Simulation summary

According to r²SCAN+rVV10, Ga2K2Se3 (#12) has an energy of formation of -1.08 eV/atom.
At the r²SCAN+rVV10 level, Cs3DyY2S6 (C2/m) shows an energy of formation of -2.18 eV/atom.
At the r2SCAN level, MgBa3Te2O9 (#164) shows an energy of formation of -2.28 eV/atom.
At the r2SCAN level, Sr3PdZn (P21/m) shows an energy of formation of -0.33 eV/atom.
According to r2SCAN, AgFe2Sc6 (#71) has an energy of formation of -0.05 eV/atom.
According to r2SCAN, strontium oxide (#194) has an energy of formation of -2.94 eV/atom. When SrO (Fm-3m) is measured, the formation enthalpy is -592 kJ/mol (298 K, Kubaschewski thermochemical tables).
According to r2SCAN, BiZr4AsP2 (#187) has an energy of formation of -1.30 eV/atom.
At the r2SCAN level, PtV2Nb (#131) shows an energy of formation of -0.43 eV/atom.
According to r2SCAN, Au2BaGe2 (#139) has an energy of formation of -0.49 eV/atom.
At the r2SCAN level, SnFeNbLi (#216) shows an energy of formation of -0.11 eV/atom.
According to r2SCAN, Ga3In2Mg8 (#65) has an energy of formation of -0.07 eV/atom.
At the r2SCAN level, SrTl (Pm-3m) shows an energy of formation of -0.52 eV/atom.
At the r²SCAN+rVV10 level, CuEuRb2Cl6 (#139) shows an energy of formation of -2.05 eV/atom.
According to r²SCAN+U, NiCr3P4O16 (#6) has an energy of formation of -2.29 eV/atom.
According to r²SCAN+rVV10, Hg3Sb2Br2 (P-1) has an energy of formation of -0.24 eV/atom.
At the r²SCAN+rVV10 level, Sr3NaSb2H (#71) shows an energy of formation of -1.07 eV/atom.
At the r2SCAN level, La2Mn3FeGe4 (P-4m2) shows an energy of formation of -0.59 eV/atom.
According to r²SCAN+U+rVV10, VMgCl4 (#10) has an energy of formation of -1.89 eV/atom.
At the r²SCAN+rVV10 level, KBaI2Br (Cmcm) shows an energy of formation of -2.02 eV/atom.
According to r2SCAN, CuNbTi2 (#123) has an energy of formation of -0.01 eV/atom.
According to r2SCAN, SnZnLa2S5 (#36) has an energy of formation of -1.64 eV/atom.
According to r2SCAN, PdNi3 (#139) has an energy of formation of 0.04 eV/atom.
According to r²SCAN+rVV10, TlCd2InBr6 (C2/c) has an energy of formation of -0.90 eV/atom.
At the r²SCAN+U level, Tc2CoTlO8 (#12) shows an energy of formation of -1.50 eV/atom.